First-principles data

According to DFT-r2SCAN, a neutral Ni-on-Fe antisite defect (NiFe) (next to 4 Co, 4 Ni and 4 Pt) in Fe2CoPt2Ni3 intermetallic (No. 99) (32 atoms/cell) has a density of states within about 0.4 eV of the Fermi level of 0.718 states/eV per atom, a spin polarisation near the Fermi level of -55.88 %, a net spin moment of the cell of 41.78 μB and a largest spin moment on one atom of 3.304 μB.
At the r2SCAN+D3(BJ) level, a nanosheet of Nb3TeCl7 (No. 164) (number of layers: 2) shows a mean distance to the nearest neighbour of 2.501 Å, a height between the outermost atoms of 9.745 Å and a mean spacing of the layers of 6.613 Å.
According to DFT-HSE06, inverse trirutile Cr2WO6 (P42/mnm) (remark: not the ground state) has a volume of 10.3 Å³ per atom. When it is measured, the volume is 10.35 Å³/atom (diffraction).
At the SevenNet-0 (machine-learned potential) level, Ca6Sc2Cu5Au3 intermetallic (No. 107) shows a shear modulus (Hill average) of 18.72 GPa, a Young's modulus (Hill average) of 50.30 GPa, a highest zone-centre vibration of the computed cell of 197.9 cm⁻¹, an energy of mixing from Ca3ScAu4 and Ca3ScCu4 in the P4/mmm structure of 5.639 meV/atom, a Poisson's ratio (Hill average) of 0.343 and a longitudinal speed of sound in a polycrystal of 3.643 km/s.
According to DFT-r2SCAN, a (1 1 0)-oriented surface of FePt4Pd intermetallic (No. 123) (7.7 Å thick film) has a surface energy of 2.05 J/m².
At the MS-PBEl level, a (1 0 0)-oriented surface of zirconium aluminum silicide ZrAl2Si (No. 139) (7.7 Å thick film) shows a work function of 4.28 eV.
According to DFT-PBEsol, the cesium lanthanum telluride CsLaTe2 (No. 166) (remark: without LO-TO splitting) has a highest zone-center phonon frequency of 140 cm⁻¹.
At the DFT-HSE06 level, a (0 0 1)-oriented surface of Zr2In intermetallic (No. 12) (20.7 Å thick film) shows a work function of 3.58 eV.
At the DFT-PBEsol level, AgBC4P3N (No. 160) shows a theoretical band gap of 3.03 eV.
According to rMS-RPBEl, a (1 0 0)-oriented surface of TiRhCu2 intermetallic (No. 139) (5.3 Å thick film) has a density of states within about 0.2 eV of the Fermi level of 0.759 states/eV per atom.
According to DFT-PBEsol, TiAg2Cu3Al4 (Cm) has a density of states within about 0.2 eV of the Fermi level of 0.526 states/eV per atom, a shear modulus (Hill average) of 28.92 GPa, a Young's modulus (Hill average) of 79.83 GPa, a Poisson's ratio (Hill average) of 0.380, a longitudinal speed of sound in a polycrystal of 4.900 km/s and a transverse speed of sound in a polycrystal of 2.156 km/s.
At the MACE-MPA-0 (machine-learned potential) level, GaAlNSb (Cc) shows a shear modulus (Hill average) of 24.64 GPa, a Young's modulus (Hill average) of 66.88 GPa, a Poisson's ratio (Hill average) of 0.357, a longitudinal speed of sound in a polycrystal of 4.614 km/s, a transverse speed of sound in a polycrystal of 2.175 km/s and an elastic Debye temperature of 275.4 K.
At the HLE17 level, a Li-for-Si substitution (LiSi) in yttrium disilicide (No. 191) (Li doping level: 6.25%) shows a density of states within about 0.4 eV of the Fermi level of 0.467 states/eV per atom.
According to HSEsol, a (10-11) film of Ti4Mo3 (about 11 Å thick ({433} on the underlying cubic axes), with Hf for the outermost Ti) has a theoretical band gap of 0.00 eV.
According to DFT-PBEsol, a nanosheet of vanadium platinum sulfide VPtS4 (No. 12) (1L nanosheet) has a net magnetic moment of 0.17 μB per atom.
According to DFT-PBEsol, a Cl-for-O substitution (ClO) (site 1 of 2) in sodium neptunium oxide Na5NpO6 (No. 12) (substitution level 1/18) has a theoretical widest gap near the Fermi level of 1.334 eV and a theoretical gap between filled and empty levels of 0.018 eV.
According to DFT-r2SCAN, the (110) surface of RhPtGe (F-43m) (4.1 Å film) has a work function of 5.13 eV.
According to DFT-r2SCAN, a neutral vacancy on the Al sublattice (VAl) in Ti3AlN2 MAX phase (48 atoms/cell) has a mean outward shift of the defect site's first shell of neighbours of -0.009 Å and a largest shift of a host atom of 0.060 Å.
According to r2SCAN+D3(BJ)+SOC, Ba3Zn4Ga2 (C2/m) has a formation energy of -0.29 eV per atom.
At the DFT-HSE06 level, a Cd-for-Ga substitution (CdGa) (4-fold site) in YAu2Ga2 intermetallic (No. 67) (substitution level 1/12) shows a substitution energy of 0.55 eV.
At the DFT-PBEsol level, the strontium vanadium niobium oxide Sr2VNbO6 (No. 12) shows a lattice constant a of 9.599 Å, a lattice constant b of 5.541 Å and a lattice constant c of 5.542 Å.
At the SevenNet-l3i5 (machine-learned potential) level, a (11-20)-oriented surface of ScAu2Zn2Ga intermetallic (No. 164) (6.7 Å thick film) shows a surface energy of 0.71 J/m².
At the TM level, the (010) surface of K2AgAuS2 (C2/m) (9.5 Å film) shows an ionization potential of 4.46 eV.
At the DFT-HSE06 level, a neutral vacancy on the P sublattice (VP) (site 2 of 2) in calcium platinum phosphide CaPtP (No. 26) (24-atom supercell, elemental reference states) (remark: doubtful: it includes the strain energy of another functional's geometry) shows a formation energy of 3.59 eV.
At the PET-OMat-S (machine-learned potential) level, Hf3Co6B3Si2Ge (Fmm2) shows a transverse speed of sound in a polycrystal of 3.451 km/s and an elastic Debye temperature of 500.6 K.
According to DFT-PBEsol, the Y4SiAs2Se(1 0 0) surface (No. 119) (11.5 Å thick film) has a surface energy of 0.78 J/m².
According to DFT-HSE06, the (100) surface of KAg2VO4 (I-42m) (11.6 Å film) has a mean distance to the nearest neighbour of 1.989 Å, a distance between the film's outermost nuclei of 10.52 Å and a shortest distance between two atoms of 1.686 Å.
According to DFT-r2SCAN, a neutral vacancy on the Mg sublattice (VMg) (site 2 of 2) in magnesium orthogermanate (No. 148) (42-atom supercell, elemental reference states) has a formation energy of 8.97 eV.
According to optB88-vdW, a Cr-for-Mo substitution (CrMo) in tungsten molybdenum telluride W2MoTe6 (No. 187) (substitution level 1/4) has a theoretical widest gap near the Fermi level of 0.625 eV and a theoretical gap between filled and empty levels of 0.625 eV.
According to DFT-r2SCAN, a (11-20)-oriented surface of RuRh3Co2 intermetallic (No. 156) (4.0 Å thick film) has a density of states within about 0.2 eV of the Fermi level of 1.036 states/eV per atom, a spin polarisation near the Fermi level of -20.55 % and a largest spin moment on one atom of 2.222 μB.
At the DFT-r2SCAN level, a Cd-for-In substitution (CdIn) in Y3Rh2AuIn3 intermetallic (No. 189) (Cd doping level: 16.7%) shows a density of states within about 0.4 eV of the Fermi level of 0.572 states/eV per atom.
According to rVV10, a neutral Bi self-interstitial (Bi_i) in Bi5SbSe2Te7 (No. 1) (30-atom supercell, elemental reference states) has a formation energy of 2.09 eV.